{"formula": "TiNbNi", "sg": "Ima2", "xc": "DFT-r2SCAN", "lattice constant a [Å]": 4.858, "lattice constant b [Å]": 6.095, "lattice constant c [Å]": 6.100}
{"formula": "(010)-oriented ScZr₅Rh₆ surface", "sg": "Cmmm", "case": "6.9 Å film", "xc": "DFT-HSE06", "density of states within about 0.2 eV of the Fermi level [states/eV per atom]": 0.473}
{"formula": "CV₂", "sg": "P-3m1", "case": "Y-for-vanadium substitution, 1 in 18", "xc": "DFT-r2SCAN", "density of states within about 0.4 eV of the Fermi level [states/eV per atom]": 0.610}
{"formula": "Cu₂GaAlO₄", "sg": "Pmma", "case": "neutral O-site vacancy (next to 1 Al, 1 Cu and 2 Ga), 32-atom cell", "xc": "GW (G0W0 from PBE)", "calculated widest gap near the Fermi level [eV]": 2.695, "calculated gap between filled and empty levels [eV]": 2.695, "observed": "undoped CuAl0.5Ga0.5O2 (alloy, R-3m): band gap 2.84 eV (optical absorption)"}
{"formula": "Pt₂Pd₉Ag", "sg": "P4/mmm", "case": "neutral Pt-site vacancy, 24-atom cell, from the pure elements", "xc": "r2SCAN-L", "remark": "doubtful: it includes the strain energy of another functional's geometry", "formation energy [eV]": 1.1}
{"formula": "Co₂PtNi₃Al₆", "case": "(100)-oriented film, about 12 Å thick ({102} on the underlying tetragonal axes), with Ru for the outermost Co", "xc": "DFT-r2SCAN", "remark": "doubtful", "work function [eV]": 4.9}
{"formula": "(100)-oriented CaNiAgGe surface", "sg": "P4/nmm", "case": "7.9 Å film", "xc": "MS-B86bl", "remark": "doubtful: it includes the strain energy of another functional's geometry", "surface energy [J/m²]": 0.8}
{"formula": "Nb2WSi3Ge3", "sg": "C2", "xc": "DFT-PBEsol", "formation energy [eV per atom]": -0.4}
{"formula": "Li₂HfZr₃N₆", "sg": "Cm", "xc": "PET-OMat-S (machine-learned potential)", "transverse speed of sound in a polycrystal [km/s]": 3.269, "elastic Debye temperature [K]": 475.1}
{"formula": "Cs₂PbTe₂", "sg": "C2/c", "case": "P-for-Te substitution, 1 in 12", "xc": "DFT-r2SCAN", "net spin moment of the cell [μB]": 1, "largest spin moment on one atom [μB]": 0.220}
{"formula": "hexagonal Fe₃Sn", "case": "Mg-for-Sn substitution, 1 in 6", "xc": "DFT-r2SCAN", "density of states within about 0.4 eV of the Fermi level [states/eV per atom]": 0.519, "spin polarisation near the Fermi level [%]": -31.78, "largest spin moment on one atom [μB]": 2.790}
{"formula": "In₆PAs₅", "sg": "R3", "xc": "DFT-HSE06", "calculated widest gap near the Fermi level [eV]": 0.585, "calculated gap between filled and empty levels [eV]": 0.585}